First-principles data

[r2SCANh] Mg3Cd3(BO3)4 in R3: computed minimum direct band gap = 4.05 eV, mass density = 4.25 g/cm3
[HSE06] CsAuSe3 in C2/c: computed minimum direct band gap = 2.04 eV
[HSE06] Rb3Cu2Cl7 in Ccce: computed minimum direct band gap = 2.68 eV, mass density = 3.09 g/cm3
[r2SCAN+U] RaVF6 in R-3m: computed minimum direct band gap = 1.43 eV
[r2SCAN+U] K2Ti2O5 in C2/m: computed minimum direct band gap = 4.02 eV
[HSE06] Ag5Cl7 in P-1, no spin: computed minimum direct band gap = 0.73 eV, mass density = 4.39 g/cm3
[r2SCAN+U] Li2Mn2(SO4)3 in I-4: computed minimum direct band gap = 5.23 eV
[PBE] LiNbIrGa in F-43m: computed minimum direct band gap = 1.18 eV
[HSE06] Li5MgSnBi in R3m: computed minimum direct band gap = 1.02 eV, mass density = 4.22 g/cm3, energy relative to competing phases = 10 meV per atom
[r2SCAN0] Na2CaBe2F8 in C2/c: computed minimum direct band gap = 11.10 eV, mass density = 2.80 g/cm3, energy relative to competing phases = 9 meV per atom
[HSE06] KAuS in Cmcm: computed minimum direct band gap = 3.25 eV
[HSE06] NaBiF6 in R-3: computed minimum direct band gap = 5.33 eV
[PBE] CsRbSe in R-3: computed minimum direct band gap = 1.25 eV
[HSE06] Rb2LiScSb2 in Ibam: computed minimum direct band gap = 1.53 eV
[HSE06] Bi2AuS3Cl in Cm: computed minimum direct band gap = 1.99 eV
[PBE] Cu3VO4 in I-42m: computed minimum direct band gap = 0.23 eV [measured: optical gap 1.17 eV (roughly, at an unstated temperature, by diffuse reflectance, on a powder)]